At the HSE06+D3 level, monoclinic C$_3$H$_9$ClSi (space group P2$_1$/m, monoclinic) (1 GPa) shows a volume of 10.1 Å³ per atom. Measurements on C3H9ClSi (P21/m) at ambient pressure find a volume of 11.72 Å³/atom (157 K, diffraction).

At the PET-MAD-S 1.6 (machine-learned potential) level, tetragonal CuRuTi$_6$ (space group I4/mmm, tetragonal) shows a shear modulus (Hill average) of 51.61 GPa, a Young's modulus (Hill average) of 134.6 GPa, an elastic constant C11 of 169.3 GPa, an elastic constant C12 of 88.80 GPa, an elastic constant C13 of 95.34 GPa and an elastic constant C33 of 134.8 GPa.